DFT results

trigonal ZnGa2S4 (space group #164) | SOGGA11-X | computed min. direct gap: 3.538 eV
SrAg2GeS3Se (space group P2) | PBEsol+D3 (remark: doubtful: it includes the strain energy of another functional's geometry) | enthalpy of formation: -0.86 eV atom⁻¹
trigonal Cr2Se3 (space group #163) | DFT (PBEsol) | mean atomic volume: 19.3 Å³/atom [expt.: Cr2Se3 (R-3): volume = 19.49 Å³/atom (diffraction)]
cubic Laves phase PuRu2 | PET-OMat-S (machine-learned potential) | mean atomic volume: 17.5 Å³/atom [expt.: volume = 17.38 Å³/atom (diffraction)]